Computed values

(010)-oriented ordered In₀.₅Ga₀.₅As₀.₅Sb₀.₅ surface [#8], 4.3 Å slab by DFT-PBEsol => theoretical band gap 1.2 eV
CrSCl [#156] by hybrid DFT (HSE06) => theoretical band gap 2.6 eV
SrBi₂O₆ [#162] by r2SCANh => theoretical band gap 2.5 eV [lab value: optical gap 2.0 eV (diffuse reflectance)]
LiH3SO [C2/m] by HSEsol => theoretical band gap 5.5 eV
HgPH₃ [#11] by DFT (LDA) => theoretical band gap 1.7 eV
MoVSe₄ [#6], sheet, number of layers: 1 by r2SCAN+D3(BJ) => theoretical band gap 0.0 eV
ordered LaIn₀.₅Ga₀.₅O₃ [#14] by TM => theoretical band gap 3.5 eV
(001)-oriented ScZr₄N₄ surface [#87], 9.1 Å slab by DFT-PBEsol => theoretical band gap 0.0 eV
(010)-oriented HNiOCl surface [#160], 9.7 Å slab by DFT (r2SCAN) => theoretical band gap 1.9 eV
In3GaAs4 [Pm-3m] by DFT (r2SCAN) => theoretical band gap 0.0 eV [lab value: In0.75Ga0.25As (alloy, F-43m): band gap 0.57 eV (12 K, band-to-band photoluminescence peak)]
(110)-oriented La₄PdAg₃ surface [#123], 13.2 Å slab by hybrid DFT (HSE06) => theoretical band gap 0.0 eV
(010)-oriented Ag₃O₄ surface [#14], 4.6 Å slab by DFT-PBEsol => theoretical band gap 0.0 eV
(112̄0)-oriented AlGeP surface [#156], 9.8 Å slab by HSEsol => theoretical band gap 0.8 eV
Sr₃SeS₂ [#164] by GW (G₀W₀@r2SCAN) => theoretical band gap 3.8 eV
Ca2OPo [P4/nmm] by HSE03 => theoretical band gap 2.3 eV
ordered ZnSe₀.₄Te₀.₆ [#44] by HSE12+SOC => theoretical band gap 1.9 eV